Computed values

[PBE+D4] AlInSb2 (P-4m2): atomic volume = 31.8 Å^3/atom
[RPBE] HgMg2Se3 (P-3m1): atomic volume = 23.0 Å^3/atom
[MACE-MPA-0 (machine-learned potential)] Ta3Al3N8 (Pm), +0.75% biaxial strain in the (001) plane: atomic volume = 13.4 Å^3/atom
[DFT (PBE)] TaVO5 (Pm), at 3 GPa: atomic volume = 12.4 Å^3/atom; vs experiment: TaVO5 (Pnma) at ambient pressure: volume = 16.19 Å³/atom (diffraction)
[CHGNet 0.3.0 (machine-learned potential)] BiFeSrPbO6 (F-43m), at 6 GPa (remark: not the ground state): atomic volume = 13.5 Å^3/atom
[DFT (r2SCAN)] antifluorite Mg2Ge (Fm-3m): atomic volume = 21.5 Å^3/atom
[LDA+U] AlCuTe2 (P3m1), at 4 GPa: atomic volume = 25.3 Å^3/atom
[AM05] t-ZrO2: atomic volume = 11.2 Å^3/atom; vs experiment: volume = 11.13 Å³/atom (diffraction)